Computed values

1. RePtS₂Te₂ (space group Imm2), ε_biax = +2% in the (100) plane: PBEsol distance from Re to its farthest first-shell neighbor 2.777 Å, out-of-plane strain ε⊥ for the (100) orientation -0.814 %
2. PtCuSn₂ (space group Pnnm), ε_biax = +3% in the (001) plane: PET-OMAD-S (machine-learned potential) ΔE vs. the undeformed cell 15.62 meV per atom, mean biaxial stress (tension positive) 4.172 GPa
3. cubic BaTiO₃ (space group Pm-3m): optB88-vdW cell volume per atom 13.0 Å^3/atom; vs experimental value: volume = 12.86 Å³/atom (diffraction)
4. In₂BiF (space group P4/nmm): LDA cell volume per atom 24.6 Å^3/atom
5. 1T-HfSe2 (space group P-3m1), at 4 GPa: r²SCAN+D3(BJ) cell volume per atom 23.0 Å^3/atom
6. rhombohedral GeSe: MACE-MPA-0 (machine-learned potential) bulk modulus B 30 GPa; vs experimental value: GeSe (Pnma): bulk modulus = 37.9 GPa
7. CdZnO₂ (space group P3m1), ε_biax = +2.4% in the (0001) plane: PBE+D3(BJ) lowest optical phonon frequency at Γ (imaginary shown as negative) 66.00 cm⁻¹
8. In₂SeS (space group P-6m2): LDA cell volume per atom 26.8 Å^3/atom
9. Nd₂SbO₂ (space group I4/mmm), ε_biax = +2% in the (110) plane: PBE (remark: doubtful) density of electronic states g(E) within roughly 0.2 eV on either side of the Fermi level 1.879 states/eV per atom
10. cubic BaZrO₃, -0.8% uniaxial strain parallel to [110]: r2SCAN me* 0.50 mₑ
11. AgCuI₂ (space group R-3m): r2SCAN (remark: doubtful: it includes the strain energy of another functional's geometry) heat of formation -0.21 eV per atom
12. ScInAlN₃ (space group P3m1): LDA directional harmonic mean hole mass ⟨1/mh*⟩⁻¹ 0.704 mₑ
13. AgTaO₃ (space group R-3c): PBEsol cell volume per atom 12.0 Å^3/atom; vs experimental value: AgTaO3 (R3c): volume = 12.10 Å³/atom (diffraction)
14. SnSi₂ (space group Cm): r2SCAN heat of formation 0.15 eV per atom
15. InB₃N₄ (space group Imm2): LDA (remark: doubtful: it includes the strain energy of another functional's geometry) heat of formation -0.50 eV per atom
16. Sn3SiO8 (space group P2/m), at 10 GPa: r2SCAN lattice parameter a 4.520 Å, b 3.063 Å, cell parameter along the c axis 9.170 Å, calculated density 6.701 g/cm³, mean NN distance 1.919 Å
17. wurtzite MnO, opposite spins on successive (0001) layers: LAK computed energy band gap 0.57 eV; vs experimental value: MnO (Fm-3m): band gap = 3.7 eV
18. In3GaN4 (space group P3m1): PBEsol cell volume per atom 14.5 Å^3/atom
19. Sn₂Ge₂SSe₃, two-dimensional crystal, +0.5% equibiaxial in-plane strain: rev-vdW-DF2 ΔE vs. the undeformed cell 0.226 meV per atom, mean in-plane stress (σxx + σyy)/2 (negative in compression) 0.468 N/m
20. SnGe (space group P6₃mc), uniaxial strain ∥ [11-20]: +1.6%, transverse dimensions constant: GFN1-xTB (tight binding) (remark: without LO-TO splitting) highest-frequency Γ mode without LO–TO splitting 230 cm⁻¹
21. TaNb₃P₄ (space group C2): MACE-MPA-0 (machine-learned potential) heat of formation -0.95 eV per atom
22. Cr₃CAs (space group Cmcm): PBE heat of formation -0.09 eV per atom
23. Fe₃SO₆ (space group R3), P = 10 GPa: HSEsol maximum site-projected spin moment 4.028 μB
24. SrPbTi2O6 (space group I-42m), +2.25% biaxial strain in the (110) plane: PBE out-of-plane strain ε⊥ for the (110) orientation -1.481 %